Computed values

According to HSE06@PBE, ordered Hf<sub>0.25</sub>Zr<sub>0.75</sub>O<sub>2</sub> (Pmm2) (sheared by +2.25% between the [100] and [010] axes) has a calculated smallest direct gap of 6.143 eV.

According to HSE03, GeHfO<sub>6</sub>Sr<sub>2</sub> (Fm-3m) (at 5 GPa) has a calculated smallest direct gap of 6.219 eV.

At the HSE06 level, C<sub>6</sub>Si<sub>5</sub>Sn (Cm) (-3.6% equibiaxial strain in (001), other strain components zero) shows a calculated smallest direct gap of 3.576 eV.

At the GW (G0W0@LDA) level, tungsten trioxide (Pm-3m) (-2% uniaxial deformation along [001]) shows a calculated smallest direct gap of 2.389 eV. As measured, unstrained WO3 (P21/c) has a smallest direct gap of 3.5 eV (direct optical gap, photoelectrochemical).

According to HSE06, HfO<sub>8</sub>Ti<sub>2</sub>Zr (C222) has a calculated smallest direct gap of 3.700 eV.

According to AM05, Ca<sub>2</sub>F<sub>6</sub>Pb (P-3m1) has a calculated smallest direct gap of 5.008 eV.

According to r²SCAN, B<sub>3</sub>InN<sub>4</sub> (P3m1) (remark: doubtful: the gap is so narrow that the bands may be crossed or inverted) has a calculated smallest direct gap of 0.144 eV.

According to HSE06+D3(BJ), B3PSb2 (P3m1) (+1% biaxial strain in the (0001) plane) has a calculated smallest direct gap of 1.508 eV.

According to PBEsol+U, Mg3Zn2CdSe6 (P31m) has a calculated smallest direct gap of 1.552 eV.

According to GGA-PBE, O<sub>6</sub>PbSn<sub>2</sub>Sr (P4/mmm) has a calculated smallest direct gap of 1.871 eV.

According to HSE06, trigonal tellurium (+2% [1-100] uniaxial strain, lateral dimensions fixed) has a calculated smallest direct gap of 0.405 eV. In the lab, unstrained Te (P3121) shows a band gap of 0.34 eV (300 K).

According to HSE06@PBE, AgBiSeTe (R3m) (-2.4% biaxial strain in the (11-20) plane) has a calculated smallest direct gap of 1.418 eV.

At the GW (G0W0@PBE) level, FeLiN (P6<sub>3</sub>mc) (+1.5% uniaxial deformation along [0001]) shows a calculated smallest direct gap of 0.675 eV.

At the HSE06 level, Pb2SnTiO6 (P4/mmm) shows a calculated smallest direct gap of 3.060 eV.

According to HSE06, zirconium diselenide (P-3m1) (remark: doubtful: the step to a band edge, which was taken from another method's bands, may not hold here) has a calculated smallest direct gap of 1.683 eV. Experiment gives ZrSe2 (P-3m1) a smallest direct gap of 1.61 eV.

At the HSE06 level, niobium pentoxide (Pmmn) (lattice parameters set to V<sub>2</sub>O<sub>5</sub> values) shows a calculated smallest direct gap of 3.869 eV. In experiments on unstrained Nb2O5 (orthorhombic, Pbam), the band gap is 3.5 eV.